Simulation summary

When cation-ordered rocksalt Li3NbO4 is calculated with DFT (PBEsol), the incompressibility is 101 GPa.
We ran PET-OMat-S (machine-learned potential) on SmCoGe [P4/nmm, no. 129] and found that its average volume per atom is 19 Å³/atom.
When LaCoSiP [P4/nmm, no. 129] (at the lattice parameters of LaIrSiP) is calculated with PET-OMat-S (machine-learned potential), the C44 is 37.89 GPa, the Hill-averaged Poisson ratio is 0.248, the longitudinal sound speed in the polycrystalline material is 4.815 km/s, the transverse acoustic velocity vT in polycrystalline form is 2.786 km/s and the Debye temperature ΘD from the average sound velocity is 338.9 K.
When CaSn2Zn3O6 [P4mm, no. 99] is calculated with rev-vdW-DF2, the average volume per atom is 16 Å³/atom.
We ran HSE06+D3(BJ) on Tl2Ga2S3Se [R3m] and found that its theoretical Eg^dir is 0.867 eV and its harmonic average of the effective mass of holes over crystal directions is 0.224 m_e.
When Ga2SSe2 [P-3m1, no. 164] is calculated with rev-vdW-DF2, the average volume per atom is 21 Å³/atom.
When Pb3SnS4 [Cmmm] is calculated with DFT (PBEsol), the Voigt–Reuss–Hill shear modulus is 32.45 GPa, the Young's modulus (Voigt–Reuss–Hill average) is 82.51 GPa, the Hill-averaged Poisson ratio is 0.271, the longitudinal sound speed in the polycrystalline material is 3.801 km/s, the transverse acoustic velocity vT in polycrystalline form is 2.129 km/s and the Debye temperature ΘD from the average sound velocity is 240.7 K.
We ran DFT (PBEsol) on Pb4Sn2Te3Se3 [C2/m, no. 12] and found that its formation enthalpy is -0.4 eV per atom.
We ran PET-MAD-S 1.6 (machine-learned potential) on LaY5Bi6 [C2/m] (-2.4% uniaxial strain along [100], other dimensions held) and found that its energy relative to the unstrained structure is 4.944 meV per atom and its stress along the uniaxial loading direction (positive for tension) is -2.091 GPa.
When SrVO2H [P4/mmm] is calculated with DFT (r2SCAN), the largest atomic spin magnetic moment is 1.670 μB. Experiment gives SrVO2H (P4/mmm) an ordered moment of 1.56 μB (for V).
When Fe3Pd2Ni [Imma, no. 74] (+0.8% (001) biaxial strain) is calculated with PET-OMat-S (machine-learned potential), the average volume per atom is 13 Å³/atom.
When Zr2CrWTa4C8 [P-1, no. 2] (-3% (001) biaxial strain) is calculated with DFT (PBEsol), the average volume per atom is 11 Å³/atom.
We ran rVV10 on C4N5Se3 [P-1, no. 2] and found that its average volume per atom is 15 Å³/atom.
When CuAg [P21/m] is calculated with DFT (r2SCAN), the lowest optical phonon frequency at Γ (imaginary shown as negative) is 73.38 cm^-1.
When V4GaPb [P4/mmm, no. 123] is calculated with r2SCAN+rVV10, the reflectance at 589 nm is 51.10 %, the refractive index at a wavelength of 589 nm is 3.990, the Im(ñ) at 589 nm is 2.781, the refractive index at a wavelength of 193 nm is 1.508 and the Im(ñ) at 193 nm is 2.561.
When VNbTaO6 [P42nm, no. 102] is calculated with hybrid DFT (HSE06) (remark: not the ground state), the largest atomic spin magnetic moment is 2.476 μB.
When Os2Sb2TeS [P-1, no. 2] (uniaxial [010] strain of -1.2%) is calculated with DFT (PBEsol), the harmonic average of the effective mass of holes over crystal directions is 0.664 m_e, the energy relative to the unstrained structure is 1.940 meV per atom and the stress along the uniaxial loading direction (positive for tension) is -2.551 GPa.
When Pb4SSe2Te [P4mm, no. 99] is calculated with DFT (PBEsol), the theoretical bandgap energy is 0.3 eV.
We ran EAM (force field) on Fe3Pd3Pt2Ni2 [Pm, no. 6] and found that its lowest optical phonon frequency at Γ (imaginary shown as negative) is 66.25 cm^-1.
When Ca6SiGe5 [C2, no. 5] is calculated with DFT (PBEsol), the theoretical bandgap energy is 0.0 eV.
We ran EAM (force field) on D019 WCo3 [P63/mmc, no. 194] (-1.2% (0001) biaxial strain) and found that its average volume per atom is 12 Å³/atom. Measurements on unstrained WCo3 (P63/mmc) find a volume of 11.69 Å³/atom (diffraction).
We ran rev-vdW-DF2 on MgIr2Pb2 [Pmmn] (on the lattice of MgIr2Sn2) and found that its electronic density of states near the Fermi level (within about 0.2 eV) is 0.424 states/eV per atom.
We ran MACE-MPA-0 (machine-learned potential) on CrCu2 [I4/mmm, no. 139] (remark: not the ground state) and found that its incompressibility is 138 GPa.
We ran DFT (LDA) on A15 V3Sn (uniaxial [111] strain of -3.6%) and found that its electronic density of states near the Fermi level (within about 0.2 eV) is 1.451 states/eV per atom.
When Co2In3 [P-3m1, no. 164] is calculated with GAM, the electronic density of states near the Fermi level (within about 0.2 eV) is 1.275 states/eV per atom, the DOS spin polarization near EF is -74.34 % and the largest atomic spin magnetic moment is 1.118 μB.
We ran PET-OMat-S (machine-learned potential) on CuInSeS [Cc, no. 9] (P1 configuration, 67% heteroatomic pairs) and found that its total energy with respect to the Cc-ordered phase is -0.012 meV per atom.
We ran DFT (r2SCAN) on Ge6SSe2Te3 [C2/m, no. 12] (under an applied pressure of 1.5 GPa) and found that its theoretical Eg^dir is 0.189 eV.
When Ag2AlF5 [Immm] is calculated with PET-MAD-S 1.6 (machine-learned potential) (remark: without LO-TO splitting), the highest optical phonon frequency at Γ is 603 cm^-1.
We ran PET-OMat-S (machine-learned potential) on HfW3N2 [P4mm, no. 99] and found that its formation enthalpy is -0.6 eV per atom.
We ran hybrid DFT (HSE06) on Hf3NbCN3 [Amm2, no. 38] and found that its Debye temperature ΘD from the average sound velocity is 552.6 K.
When MnNi5Al4 [P4/mmm] is calculated with DFT (r2SCAN) (remark: doubtful: it includes the strain energy of another functional's geometry), the formation enthalpy is -0.6 eV per atom.
We ran HISS on Pd4Cu3Sn2 [C2/m] (-1% biaxial strain in the (100) plane) and found that its theoretical bandgap energy is 0.0 eV.